Simulation summary

DFT (LDA) gives Ni2CuSn (space group F-43m) (at 4.5 GPa) an average volume per atom of 12 Å^3/atom. When Ni2CuSn (Fm-3m) at ambient pressure is measured, the volume is 13.05 Å³/atom (diffraction).

PET-OMAD-S (machine-learned potential) predicts that δ-MoN (space group P63mc) has an average volume per atom of 10 Å^3/atom. In the lab, it shows a volume of 10.01 Å³/atom (diffraction).

MACE-MPA-0 (machine-learned potential) gives NiCu3 (space group Pmmm) an average volume per atom of 12 Å^3/atom.

MACE-MPA-0 (machine-learned potential) gives Hf2ZrGeO8 (space group #160) an average volume per atom of 11 Å^3/atom.

vdW-DF predicts that HfZrN2 (space group #123) has an average volume per atom of 12 Å^3/atom.

DFT (LDA) gives SnSi7 (space group #160) an average volume per atom of 22 Å^3/atom.

vdW-DF-C09 gives Hf2ZrSnS8 (space group #10) an average volume per atom of 22 Å^3/atom.

PET-MAD-S 1.6 (machine-learned potential) predicts that Li4AgF5 (space group #166) (+3% biaxial strain in the (0001) plane) has an average volume per atom of 10 Å^3/atom.